monoclinic YLa3O6 [Cm, No. 8] by HISS => average volume per atom 16 A^3/atom
tetragonal ScMg2Ge [P4/mmm, No. 123] by LDA => average volume per atom 19 A^3/atom
monoclinic Al3Hf6CN2 [C2/m, No. 12] by HISS => average volume per atom 16 A^3/atom
orthorhombic Al4AsSb3 [Amm2, No. 38], P = 3 GPa by PET-OMat-S (machine-learned potential) => average volume per atom 27 A^3/atom
tetragonal Ag2KSbSe4 [I-42m, No. 121], -1% isotropic strain within the (100) plane by PBEsol => average volume per atom 28 A^3/atom
trigonal LuY3O6 [P3m1, No. 156] by HSE06 => average volume per atom 13 A^3/atom
cubic SnCuCoTi [F-43m, No. 216] by PET-OMat-S (machine-learned potential) => average volume per atom 15 A^3/atom
orthorhombic MoHf3N4 [Pmm2, No. 25] by r2SCAN => average volume per atom 11 A^3/atom
trigonal Bi2CeLi3 [P-3m1, No. 164] by HISS => average volume per atom 24 A^3/atom; vs measured: volume = 23.63 Å³/atom (200 K, diffraction)
monoclinic InRbI2 [C2/c, No. 15] by r2SCAN => average volume per atom 47 A^3/atom
orthorhombic Mo3Ti [Immm, No. 71] by mBEEF => average volume per atom 15 A^3/atom
BaSi2 [P4332], -1% biaxial strain in the (111) plane by HISS => average volume per atom 25 A^3/atom; vs measured: unstrained BaSi2 (P-3m1): volume = 25.20 Å³/atom (diffraction)
hexagonal Sb2Te [P-3m1] by vdW-DF => average volume per atom 37 A^3/atom
monoclinic NbAu3SeS2Te [Cm, No. 8] by HSE06 => average volume per atom 28 A^3/atom
tetragonal MgCs2I2Br2 [I4/mmm, No. 139] by r2SCAN => average volume per atom 41 A^3/atom
rhombohedral GaIn3Se4 [R3m, No. 160] by r2SCAN+D3(BJ) => average volume per atom 28 A^3/atom
orthorhombic Cd3Pb2SSe4 [Imm2, No. 44] by PBEsol => average volume per atom 26 A^3/atom
Fe2NiSn [F-43m] by r2SCAN+rVV10 => average volume per atom 13 A^3/atom
TeO3 [Pnna] by PET-OMAD-S (machine-learned potential) => average volume per atom 14 A^3/atom; vs measured: TeO3 (R-3c): volume = 11.35 Å³/atom (diffraction)
Hf2ZrAgN [P4/mmm] by r2SCAN-L => average volume per atom 17 A^3/atom
rhombohedral AuAg3Se2 [R32, No. 155] by HSE06 => average volume per atom 23 A^3/atom; vs measured: AuAg3Se2 (I4132): volume = 20.52 Å³/atom (diffraction)
cubic OsNbP [F-43m, No. 216] by LDA => average volume per atom 16 A^3/atom
rhombohedral Hg4CdSe2Te3 [R3m, No. 160] by MACE-MPA-0 (machine-learned potential) => average volume per atom 35 A^3/atom
monoclinic indium tantalate by PET-OMat-S+D3(BJ) (machine-learned potential) => average volume per atom 12 A^3/atom; vs measured: volume = 11.98 Å³/atom (diffraction)